Computed values

In4NP2As in P-4m2 by AM05 -> volume 23.2 Å³/atom
GaAlCu2S4 in I-4 by EV93 -> calculated energy gap 1.70 eV
SnZn3 in R-3m by PET-OMat-S (machine-learned potential) (remark: without LO-TO splitting) -> maximum zone-center phonon frequency (no LO-TO splitting) 177 cm-1
KHF in C2/m by AFQMC -> cohesive energy of the solid 3.283 eV/atom
MgCN2 (magnesium cyanamide) in R-3m, +0.5% uniaxial deformation along [0001] by G0W0+BSE -> lowest direct exciton binding energy 1.493 eV, n(589 nm) with excitonic effects 1.814
2H-vanadium disulfide by LDA (remark: doubtful) -> volume 15.9 Å³/atom
GaSb2BAs4 in P3m1 by HSE06 -> density of states within about 0.2 eV of the Fermi energy 0.325 states/eV per atom
Ga2In4As3Sb3 in P3m1, +1% uniaxial deformation along [1-100] by HISS -> strain energy per atom 0.328 meV atom⁻¹, applied uniaxial stress (σ > 0 for tension) 0.631 GPa
NbC (niobium carbide) in P-6m2 by LDA -> volume 11.1 Å³/atom; vs observed: NbC (Fm-3m): volume = 11.16 Å³/atom (diffraction)
SnSi7 in R3 by PBEsol -> volume 19.3 Å³/atom
NaAuI2 in P63/mmc by r²SCAN0 -> calculated energy gap 4.61 eV
Cu2YAs2 in P-3m1 by PBEsol -> softest optical mode frequency at q = 0 (negative if unstable) 66.93 cm-1